DFT results

ScAlN2 [Pmmn], (010) surface, 8.7 Å film | DFT (PBE) | calculated band gap E$_g$ 1.12 eV
TiWSi4 [F222], (110) surface, 8.2 Å film | rev-vdW-DF2 | vacuum work function 4.54 eV
α-quartz GeO2 [P3121], N substituting for O, 1 in 18 | DFT (PBE) | total spin magnetic moment of the cell 1 Bohr magnetons | highest spin moment of any atom 0.306 Bohr magnetons
KBiO$_3$ (11$\bar{2}$0) [R$\bar{3}$c], 12.1 Å film | PET-OMat-S (machine-learned potential) | specific surface energy 0.63 J m-2
CuPt-ordered In2PAs [R3m], neutral As vacancy, 28-atom cell, from the pure elements | DFT (PBE) | formation enthalpy 2.34 eV
PdNiSi$_2$ (010) [Pmn2$_1$], 21.5 Å film | vdW-DF2 | mean density of states in a window of roughly ±0.2 eV centred on E$_F$ 0.344 states/eV per atom
Heusler Ni$_2$MnSn (110) [Fm$\bar{3}$m], 8.4 Å film | r2SCAN meta-GGA | mean density of states in a window of roughly ±0.2 eV centred on E$_F$ 0.589 states/eV per atom | spin polarization near E$_F$ -23.06 % | highest spin moment of any atom 4.068 Bohr magnetons
SnCuO2 [P4mm], sheet, 2 layers | DFT (PBEsol) (remark: doubtful) | total DOS at the Fermi energy 0.262 states/eV per atom
Pt3Rh5 [I4/mmm] | PET-OMAD-S (machine-learned potential) | mixing energy relative to Rh and Pt in the Fm$\bar{3}$m structure -27.61 meV per atom
ordered Si$_{0.5}$Ge$_{0.5}$ [Cm], As atom occupying a Ge lattice site (site 3 of 6), 1 in 18 | r2SCAN meta-GGA | calculated widest gap in the density of states around E$_F$ 0.312 eV | calculated occupied-unoccupied gap 0.000 eV; vs measured: Si0.5Ge0.5 (alloy, amorphous): optical gap 1.45 eV (film, hydrogenated a-Si,Ge:H, about 50 at.% Ge, glow discharge, Tauc plot)
TiAl$_3$ [C2/m], Na atom occupying a Ti lattice site, 1 in 8 | DFT (PBEsol) (remark: doubtful: it includes the strain energy of another functional's geometry) | ΔE$_{sub}$ 2.60 eV
Fe$_2$Ni$_3$, slab cut parallel to the (100) plane, about 7 Å thick ({211} on the underlying cubic axes), with Pt for the outermost Ni | DFT (PBEsol) | calculated band gap E$_g$ 0.00 eV
Hf$_3$CN$_2$ [P2$_1$/m] | r2SCAN meta-GGA | mean density of states in a window of roughly ±0.4 eV centred on E$_F$ 0.245 states/eV per atom
AlN, slab cut parallel to the (11$\bar{2}$0) plane, about 11 Å thick, with In for the outermost Al | DFT (PBE) | calculated lowest direct band-gap energy E$_{dir}$ 1.344 eV
Chevrel-phase LaMo$_6$S$_8$, neutral interstitial La, 30-atom cell, from the pure elements | DFT (PBE) | formation enthalpy 0.07 eV
CoAl$_2$O$_4$ spinel, neutral O vacancy, 28-atom cell, from the pure elements | DFT-LDA (remark: doubtful) | formation enthalpy 6.48 eV
Nb (110), 7.0 Å film | DFT (PBE) | mean NN distance 2.813 Å | z$_{max}$ − z$_{min}$ of the slab's atomic positions 4.550 Å | separation of the closest pair of atoms 2.813 Å
SrCaTi$_2$O$_6$ (100) [I$\bar{4}$2m], 8.1 Å film | PET-OMAD-S (machine-learned potential) | specific surface energy 1.05 J m-2
2H-SnS$_2$, nanosheet, 1 layer | DFT-LDA | electron affinity 5.45 eV; vs measured: SnS2 (P-3m1): electron affinity 4.2 eV
Sb$_2$Te$_3$ [Pnma], nanosheet, 1 layer | r2SCAN+D3(BJ) (remark: doubtful: it includes the strain energy of another functional's geometry) | E$_{form}$ -0.01 eV/atom
NbMoS$_2$Se$_2$ [P3m1], I atom occupying a S lattice site (next to 3 Mo), under -0.8% of biaxial strain in the (0001) plane, 1 in 8 | DFT-LDA | mean density of states in a window of roughly ±0.4 eV centred on E$_F$ 0.355 states/eV per atom
rutile IrO$_2$ (110), 16.0 Å film | RPBE | mean density of states in a window of roughly ±0.2 eV centred on E$_F$ 0.615 states/eV per atom
alpha-MoSi2 [I4/mmm] | PET-OMat-S (machine-learned potential) | average volume per atom 13.6 Å3/atom; vs measured: volume 13.42 Å³/atom (diffraction)
rutile TiO$_2$ [P4$_2$/mnm], under +1.2% of biaxial strain in the (001) plane | WC | calculated widest gap in the density of states around E$_F$ 1.873 eV | calculated occupied-unoccupied gap 1.873 eV; vs measured: unstrained TiO2 (rutile, P42/mnm): band gap 3.1 eV (bulk)